{"formula": "LaSb₂", "sg": "Cmce, orthorhombic", "xc": "PET-OMAD-S (machine-learned potential)", "enthalpy of formation [eV per atom]": -0.83, "lab value": "formation enthalpy -276 kJ/mol, or -0.954 eV/atom (300 K, direct-reaction isoperibol calorimetry)"}
{"formula": "NaBiF₄(112̄0) surface", "sg": "R3̄m, rhombohedral", "case": "film thickness 8.0 Å", "xc": "GGA-PBEsol", "remark": "doubtful: it includes the strain energy of another functional's geometry", "γ_surf [J/m2]": 0.26}